Computed values

We ran PBEsol on CoMn₂NbO₆ (P1, triclinic) and found that its lattice constant a is 4.974 Å, its lattice constant b is 5.062 Å, its lattice constant c is 5.441 Å, its density is 5.692 g/cm³ and its mean distance to the nearest neighbour is 1.925 Å. We ran PBEsol on CoNi₅ (P2/m, monoclinic) (under biaxial strain of +1.5% in the (100) plane) and found that its lattice constant a is 4.200 Å, its lattice constant b is 2.477 Å, its lattice constant c is 6.093 Å, its density is 9.233 g/cm³, its mean distance to the nearest neighbour is 2.435 Å and its shortest distance from Co to its first shell of neighbours is 2.438 Å. When Al₃Mo₂Cu (P4/mmm, tetragonal) is calculated with r2SCAN, the lattice constant a is 3.282 Å, the lattice constant c is 8.241 Å, the density is 6.293 g/cm³, the mean distance to the nearest neighbour is 2.632 Å, the shortest distance from Mo to its first shell of neighbours is 2.513 Å and the longest distance from Mo to its first shell of neighbours is 2.864 Å. We ran r2SCAN on YScGaN₃ (Imm2, orthorhombic) and found that its lattice constant a is 3.209 Å, its lattice constant b is 4.694 Å, its lattice constant c is 9.554 Å, its density is 5.668 g/cm³, its mean distance to the nearest neighbour is 2.202 Å and its shortest distance from Ga to its first shell of neighbours is 2.129 Å. We ran PBEsol on BaTaRhO₆ (P312, trigonal) and found that its lattice constant a is 5.260 Å, its lattice constant c is 5.689 Å, its density is 6.300 g/cm³ and its mean distance to the nearest neighbour is 2.038 Å. We ran r2SCAN on Zr₄AsSe₅ (C2/m, monoclinic) and found that its lattice constant a is 16.58 Å, its lattice constant b is 3.816 Å, its lattice constant c is 7.690 Å, its density is 5.822 g/cm³, its mean distance to the nearest neighbour is 2.683 Å and its β of the conventional cell is 101.9 °. We ran r2SCAN on Y2Sb (P4/nmm) and found that its lattice constant a is 4.482 Å, its lattice constant c is 8.451 Å, its density is 5.859 g/cm³ and its mean distance to the nearest neighbour is 3.136 Å. We ran r2SCAN on C14 TiCr₂ (P6₃/mmc, hexagonal) (P = 9 GPa) and found that its lattice constant a is 4.795 Å, its lattice constant c is 7.674 Å, its density is 6.601 g/cm³, its mean distance to the nearest neighbour is 2.486 Å, its shortest distance from Cr to its first shell of neighbours is 2.350 Å and its longest distance from Cr to its first shell of neighbours is 2.804 Å. Measurements on TiCr2 (MgZn2 type (C14), P63/mmc) at ambient pressure find a = 4.932, c = 7.961 Å (high-temperature phase). When IrAsTe (Pca21) (-2.25% uniaxial strain along [010]) is calculated with HSE06, the lattice constant a is 6.190 Å, the lattice constant b is 6.035 Å, the lattice constant c is 6.192 Å, the density is 11.34 g/cm³, the mean distance to the nearest neighbour is 2.505 Å and the shortest distance from Te to its first shell of neighbours is 2.586 Å. As measured, unstrained IrAsTe (pyrite-type derivative) has a density of 11.19 g/cm³ (298 K, X-ray density). We ran r2SCAN+D3(BJ) on β-V2O5 (P21/m) (-1% biaxial strain in the (001) plane) and found that its lattice constant a is 6.195 Å, its lattice constant b is 3.513 Å, its lattice constant c is 7.127 Å, its density is 3.894 g/cm³, its mean distance to the nearest neighbour is 1.694 Å and its shortest distance from V to its first shell of neighbours is 1.575 Å. Experiment gives V2O5 (beta, monoclinic high-pressure polymorph, P21/m) a = 7.114 Å (powder, crystal structure data from earlier work, on the paper's own axes). Experiment gives unstrained V2O5 (orthorhombic, Pmmn) a density of 3.35 g/cm³ (theoretical density). When C₁₀H₂F₄O₂S (P-1, triclinic) (P = 2 GPa) is calculated with r2SCAN+D3(BJ), the lattice constant a is 5.420 Å, the density is 2.202 g/cm³, the mean distance to the nearest neighbour is 1.307 Å, the shortest distance from S to its first shell of neighbours is 1.711 Å and the longest distance from S to its first shell of neighbours is 1.713 Å. Measurements on C10H2F4O2S (P-1) find a = 5.802 Å (single crystal, 120 K, single-crystal X-ray diffraction, on the paper's own axes). We ran r2SCAN on Hf₄InSn (Cmmm, orthorhombic) and found that its lattice constant a is 5.101 Å, its lattice constant b is 9.990 Å, its lattice constant c is 5.094 Å, its density is 12.12 g/cm³ and its mean distance to the nearest neighbour is 3.039 Å. We ran r2SCAN on R-phase NiTi (P-3, trigonal) (under biaxial strain of +2% in the (0001) plane) and found that its lattice constant a is 7.357 Å, its lattice constant c is 5.184 Å, its density is 6.553 g/cm³, its mean distance to the nearest neighbour is 2.483 Å, its shortest distance from Ni to its first shell of neighbours is 2.404 Å and its longest distance from Ni to its first shell of neighbours is 3.054 Å. In experiments on unstrained NiTi (high-temperature phase, Pm-3m), the density is 6.45 g/cm³ (Nitinol, near-equiatomic). In experiments on unstrained NiTi (P-3), a = 7.341, c = 5.27 Å (diffraction). When ordered Sc₄.₅Al₁.₅N (P-3m1, trigonal) (P = 4 GPa) is calculated with r2SCAN, the lattice constant a is 6.176 Å, the lattice constant c is 7.579 Å, the density is 3.406 g/cm³, the mean distance to the nearest neighbour is 2.364 Å, the shortest distance from Al to its first shell of neighbours is 3.084 Å and the longest distance from Al to its first shell of neighbours is 3.105 Å. We ran HSE06+D3 on C₂N₄O₄Te₃ (C2/c, monoclinic) (under uniaxial strain of -2.4% in the [010] direction) and found that its lattice constant a is 14.43 Å, its lattice constant b is 8.922 Å, its lattice constant c is 9.232 Å, its density is 3.637 g/cm³, its mean distance to the nearest neighbour is 1.506 Å and its shortest distance from O to its first shell of neighbours is 1.228 Å. We ran PBEsol on MgFe₄Ga₃ (R-3m, rhombohedral) (P = 8 GPa) and found that its lattice constant a is 4.030 Å, its lattice constant c is 19.78 Å, its density is 8.183 g/cm³, its mean distance to the nearest neighbour is 2.413 Å and its mean distance from the Fe site to its first shell of neighbours is 2.561 Å. When Mo₅Ge₃ (I4/mcm, tetragonal) (under uniaxial strain of -1.5% in the [001] direction) is calculated with r2SCAN, the lattice constant a is 9.884 Å, the lattice constant c is 4.884 Å, the density is 9.711 g/cm³, the mean distance to the nearest neighbour is 2.550 Å, the shortest distance from Ge to its first shell of neighbours is 2.442 Å and the longest distance from Ge to its first shell of neighbours is 2.788 Å. Measurements on unstrained Mo5Ge3 (W5Si3 type, I4/mcm) find a = 9.837, c = 4.973 Å. We ran PBEsol on IrCo₂ (P-3m1, trigonal) and found that its lattice constant a is 2.598 Å, its lattice constant c is 6.130 Å, its density is 14.37 g/cm³, its mean distance to the nearest neighbour is 2.483 Å, its shortest distance from Ir to its first shell of neighbours is 2.587 Å and its longest distance from Ir to its first shell of neighbours is 2.598 Å. We ran r2SCAN on CdO (Fm-3m) and found that its lattice constant a is 4.724 Å, its density is 8.088 g/cm³, its mean distance to the nearest neighbour is 2.362 Å, its shortest distance from Cd to its first shell of neighbours is 2.362 Å and its longest distance from Cd to its first shell of neighbours is 2.362 Å. As measured, CdO (Fm-3m) has a = 4.695 Å (rock salt, X-ray diffraction) and a density of 8150 kg/m³ (cubic, 298 K). When PdPt₂NiGe₂ (P3m1, trigonal) (P = 3 GPa) is calculated with r2SCAN, the lattice constant a is 3.995 Å, the lattice constant c is 6.428 Å, the density is 13.10 g/cm³, the mean distance to the nearest neighbour is 2.441 Å, the shortest distance from Ni to its first shell of neighbours is 2.372 Å and the longest distance from Ni to its first shell of neighbours is 2.754 Å. When MnFe₃ (Pmmn, orthorhombic) is calculated with PBEsol, the lattice constant a is 3.855 Å, the lattice constant b is 4.876 Å, the lattice constant c is 4.216 Å, the density is 9.326 g/cm³ and the mean distance to the nearest neighbour is 2.385 Å. When LaYbSe₂S (Cmc2₁, orthorhombic) (under uniaxial strain of +0.75% in the [010] direction) is calculated with HSE06, the lattice constant a is 3.976 Å, the lattice constant b is 12.99 Å, the lattice constant c is 9.984 Å, the density is 6.468 g/cm³, the mean distance to the nearest neighbour is 2.783 Å and the shortest distance from Se to its first shell of neighbours is 2.728 Å. We ran HSE06 on YRhH6 (R-3m) (-1% uniaxial strain along [0001]) and found that its lattice constant a is 4.420 Å, its lattice constant c is 11.46 Å, its density is 5.083 g/cm³, its mean distance to the nearest neighbour is 1.727 Å, its shortest distance from H to its first shell of neighbours is 1.627 Å and its longest distance from H to its first shell of neighbours is 1.627 Å. When Mg₆Te₅Se (C2/m, monoclinic) (under uniaxial strain of -2.4% in the [010] direction) is calculated with HSE06, the lattice constant a is 7.206 Å, the lattice constant b is 12.12 Å, the lattice constant c is 7.199 Å, the density is 4.832 g/cm³, the mean distance to the nearest neighbour is 2.836 Å and the shortest distance from Mg to its first shell of neighbours is 2.779 Å.